Simulation summary

A Te dopant on a Br site (Te_Br) (site 2 of 4) in HfZrBr8 [P2, #3] (1 in 32) was studied in PBE+D3(BJ), where its lattice constant a equals 6.536 Å, its lattice constant b equals 7.850 Å, its lattice constant c equals 6.691 Å, its mean distance from the doped site to its nearest neighbour equals 2.727 Å and its change in volume per atom equals 0.612 %.

AlCu [R-3m, #166] was studied in PBEsol, where its lattice constant a equals 2.754 Å and its lattice constant c equals 12.19 Å.

A Sb dopant on a Sn site (Sb_Sn) in Au6SnGe [Pmm2, #25] (1 in 4) was studied in PBEsol, where its lattice constant a equals 4.799 Å, its lattice constant b equals 5.982 Å, its lattice constant c equals 4.993 Å, its mean distance from the doped site to its 12 nearest neighbours equals 2.966 Å and its change in volume per atom equals 0.341 %.

In the lab, SiO2 (P41212) shows a = 4.969, c = 6.925 Å (α-cristobalite). Within LDA, alpha-cristobalite silica [P41212, #92] is found to have a lattice constant a of 4.956 Å and a lattice constant c of 6.887 Å.

An Ag dopant on a Pt site (Ag_Pt) in orthorhombic platinum silicide [Pnma, #62] (12.5% Ag) was studied in PBE, where its lattice constant a equals 5.696 Å, its lattice constant b equals 3.638 Å, its lattice constant c equals 6.025 Å, its mean distance from the doped site to its 10 nearest neighbours equals 2.731 Å and its change in volume per atom equals 1.536 %.

Within PBE, an Al dopant on a Zn site (Al_Zn) in MgZnO2 [R3m, #160] (under +3% of biaxial strain in the (0001) plane ({111} on the underlying cubic axes), 1 in 7) is found to have a lattice constant a of 3.369 Å, a lattice constant c of 15.58 Å, a mean distance from the doped site to its 4 nearest neighbours of 1.826 Å and a change in volume per atom of -0.050 %.

Within LDA, a vanadium dopant on a Ti site in Pb2NbTiO6 [P4/mmm, #123] (1 in 4) is found to have a lattice constant a of 3.948 Å, a lattice constant c of 7.864 Å, a mean distance from the doped site to its 6 nearest neighbours of 1.965 Å and a change in volume per atom of -0.415 %.

Experimentally, YPtBi (F-43m) has a = 6.651 Å (single crystal). YPtBi [F-43m] was studied in r2SCAN, where its lattice constant a equals 6.703 Å.

Within PBEsol, a Bi dopant on an Os site (Bi_Os) in rutile-type osmium dioxide (1 in 8) is found to have a lattice constant a of 4.548 Å, a lattice constant c of 3.243 Å, a mean distance from the doped site to its 6 nearest neighbours of 2.217 Å and a change in volume per atom of 5.069 %.

When Mg2La (Fd-3m) is measured, a = 8.73 Å (C15). C15 Mg2La was studied in r2SCAN, where its lattice constant a equals 8.784 Å.

Within PBE, a Ce dopant on a Si site (Ce_Si) in beta-silicon nitride (1 in 12) is found to have a lattice constant a of 7.855 Å, a lattice constant c of 2.995 Å, a mean distance from the doped site to its 4 nearest neighbours of 2.131 Å and a change in volume per atom of 6.676 %.

Measurements on V3Ge (Pm-3n) find a = 4.769 Å (beta-W type (A15), X-ray diffraction). Within PBEsol, A15 V3Ge [Pm-3n, #223] is found to have a lattice constant a of 4.703 Å.

An Al dopant on a Sn site (Al_Sn) in CZTS [I-4, #82] (1 in 4) was studied in PBE, where its lattice constant a equals 5.433 Å, its lattice constant c equals 10.90 Å, its mean distance from the doped site to its 4 nearest neighbours equals 2.299 Å and its change in volume per atom equals -1.900 %.

As measured, FeNi2S4 (Fd-3m) has a = 9.445 Å (violarite, natural mineral, variable) and a density of 4.79 g/cm³ (violarite, calculated from X-ray cell). Within PBEsol, violarite (FeNi2S4) [Fd-3m] is found to have a lattice constant a of 9.245 Å, a density of 5.068 g/cm³, a mean distance to the nearest neighbour of 2.135 Å and a mean distance from Fe to its 4 nearest neighbours of 2.084 Å.

Within PBE, an Ag dopant on a Cu site (Ag_Cu) (next to 9 Al and 3 Cu) in Cu3Al5 [Pm, #6] (16.7% Ag) is found to have a lattice constant a of 4.631 Å, a lattice constant b of 2.816 Å, a lattice constant c of 9.270 Å, a mean distance from the doped site to its 12 nearest neighbours of 2.782 Å and a change in volume per atom of 3.005 %.

Within r2SCAN, a W dopant on a Nb site (W_Nb) in Nb2CIn MAX phase (1 in 16) is found to have a lattice constant a of 3.177 Å, a lattice constant c of 14.40 Å, a mean distance from the doped site to its 3 nearest neighbours of 2.135 Å and a change in volume per atom of -0.676 %.